GGA-PBE predicts that LiBiO$_{3}$ (lithium bismuthate) in R$\bar{3}$c, #167 (-2% (0001) biaxial strain) has an atomic volume of 12.1 Å3/atom.
GGA-PBEsol gives CdPbO$_{2}$ in P4mm, #99 (at p = 3 GPa) an atomic volume of 16.1 Å3/atom.
PBEsol+D3 predicts that delafossite copper indium oxide in R$\bar{3}$m, #166 has an atomic volume of 13.7 Å3/atom. In experiments on it, the volume is 13.60 Å³/atom (diffraction).
MACE-MPA-0 (machine-learned potential) gives RuIrAgCu in P3m1, #156 an atomic volume of 14.6 Å3/atom.
GGA-PBE gives Pb$_{4}$S$_{3}$Se in P2/c, #13 an atomic volume of 27.7 Å3/atom.
revPBE predicts that β-Si3N4 in P63/m has an atomic volume of 10.8 Å3/atom. Measurements on it find a volume of 10.42 Å³/atom (diffraction).
GGA-PBE predicts that BaCdPF in P4/nmm (+1.5% biaxial strain in the (001) plane) has an atomic volume of 23.4 Å3/atom.
r²SCAN gives Na$_{2}$Si$_{2}$O$_{5}$ (disodium disilicate) in P4/mmm, #123 (-1% (100) biaxial strain) an atomic volume of 9.5 Å3/atom. Measurements on unstrained Na2Si2O5 (P21/c) find a volume of 12.80 Å³/atom (diffraction).